We ran r2SCAN+rVV10 on CdGa<sub>3</sub>SnP<sub>5</sub>(10-1) surface (P1) and found that its surface energy is 1.07 J/m^2.
When LiCa<sub>4</sub>Tl<sub>3</sub> (R-3m) is calculated with r2SCAN, the formation enthalpy is -0.45 eV per atom.
We ran r2SCAN+rVV10 on Ag<sub>3</sub>Ru<sub>4</sub>Te<sub>8</sub>SBr (P2<sub>1</sub>) and found that its ρ is 8.03 g/cc, its energy relative to competing phases is 57 meV atom⁻¹ and its cohesive energy of the solid is 3.91 eV per atom.
We ran r2SCAN, with independent particles on Sc<sub>2</sub>CO (R-3m) and found that its film k at 248 nm is 1.33 and its n<sub>film</sub>(248 nm) is 2.69.
When GeNbTe (P4/nmm) is calculated with r2SCAN+rVV10, the net spin moment is 0.00 Bohr magnetons per atom.
We ran r2SCAN on MgMnTeO6 (P42nm) (temperature: 300) (remark: without scattering by spins) and found that its r2SCAN Boltzmann-transport lattice thermal conductivity κ<sub>l</sub> along the best-conducting direction at 300 K is 30.40 W/mK, its direction-averaged phonon thermal conductivity of the isotopically pure crystal at 300 K from the Boltzmann transport equation with r2SCAN is 26.66 W/mK, its phononic thermal conductivity κ<sub>ph</sub> parallel to the crystallographic a axis at 300 K from the BTE at the r2SCAN level is 23.71 W/mK, its b-axis lattice thermal conductivity at 300 K from the Boltzmann transport equation with r2SCAN is 23.71 W/mK and its lattice thermal conductivity κ<sub>L</sub> in the c direction at 300 K from the phonon BTE with the r2SCAN functional is 30.40 W/mK.
We ran HSE06 on BeIn2S4 (Fd-3m) and found that its formation enthalpy is -0.72 eV per atom.
Experimentally, LaCuO2 (R-3m) has a volume of 18.10 Å³/atom (diffraction). When 3R-LaCuO<sub>2</sub> is calculated with r2SCAN, the atomic volume is 18.2 A^3/atom.
When LuHfInN (P6<sub>3</sub>mc) is calculated with r2SCAN, the minimum over directions of the r2SCAN phonon-limited resistivity ρ at 300 K is 10.44 micro-ohm cm, the ratio of the largest to the smallest principal resistivity calculated with r2SCAN is 15.08, the ρ<sub>ph</sub>(77 K) from Ziman's formula with r2SCAN is 2.18 micro-ohm cm, the r2SCAN phonon-limited TCR at 300 K is 0.392 % per K, the electron transport lifetime τ<sub>tr</sub> at 300 K (Drude model, r2SCAN) is 20.4 fs and the plasma energy ħω_p (r2SCAN) is 3.98 eV.
We ran r2SCAN on PbGe<sub>3</sub>O<sub>8</sub> (Cmmm) and found that its formation enthalpy is -1.52 eV per atom.
We ran r2SCAN on Nb<sub>5</sub>Se<sub>4</sub> (I4/m) and found that its bulk modulus B<sub>0</sub> is 122 GPa.
We ran r2SCAN+U on perovskite MnVO<sub>3</sub> (Pnma) and found that its bulk modulus B<sub>0</sub> is 198 GPa.
We ran HSE06 on BaGa(BO<sub>3</sub>)F<sub>2</sub> (P6<sub>3</sub>/m) and found that its calculated direct band gap is 7.59 eV.
We ran r2SCAN on PaCoGe(311) surface (F-43m) (no spin) (remark: may be polar) and found that its surface energy is 1.71 J/m^2.
We ran r2SCAN+rVV10 on AgInSnSe<sub>4</sub> (I-4) and found that its ρ is 5.49 g/cc, its energy relative to competing phases is 16 meV atom⁻¹ and its cohesive energy of the solid is 3.33 eV per atom.
We ran r2SCAN+rVV10, without spin-orbit coupling, over all directions on AlGeSi<sub>2</sub>Te (R-3m) and found that its m<sub>e</sub>* is 0.45 m_0.
When Sn<sub>3</sub>SbTe<sub>2</sub> (P-3m1) is calculated with r2SCAN+rVV10, the ρ is 6.68 g/cc, the energy relative to competing phases is 27 meV atom⁻¹, the cohesive energy of the solid is 3.17 eV per atom and the N(E<sub>F</sub>) is 0.51 per eV per atom.
We ran r2SCAN on Ni<sub>2</sub>GaAl<sub>2</sub> (P3m1) and found that its formation enthalpy is -0.58 eV per atom.
When AlSiS<sub>3</sub> (P-31m) is calculated with r2SCAN+rVV10, the shear modulus G is 23 GPa and the Young's modulus E is 58 GPa.
When the (001) surface of RbNi2GaO6 (C2/m) (no spin) is calculated with r2SCAN+U, the VBM depth below vacuum is 3.61 eV.
We ran r2SCAN on CaZrSe<sub>2</sub>(10-17) surface (R-3m) (remark: perhaps lowered by a distortion) and found that its surface energy is 0.62 J/m^2.
When Ba6V4SeS15 (R3c) is calculated with a learned potential, harmonic, on a structure that the potential relaxed and DFT didn't, the lowest zone-center optical phonon frequency (MLIP, imaginary shown as negative) is 23 cm^-1, the ML-potential frequency of the top Gamma-point phonon excluding the LO shift is 503 cm^-1, the lowest cell-doubling zone-boundary phonon frequency (MLIP, imaginary modes shown as negative) is 21 cm^-1, the most negative phonon frequency (MLIP, 0 if no imaginary modes) is 0 cm^-1, the phonon ω<sub>max</sub> (MLIP) is 507 cm^-1 and the MLIP-predicted mean phonon wavenumber is 197 cm^-1.
We ran r2SCAN on Nb<sub>4</sub>WSi<sub>3</sub>(112) surface (I4/mcm) and found that its surface energy is 2.56 J/m^2.
When AgCrP<sub>2</sub>S<sub>6</sub> (R3) is calculated with r2SCAN, the net spin moment is 0.30 Bohr magnetons per atom.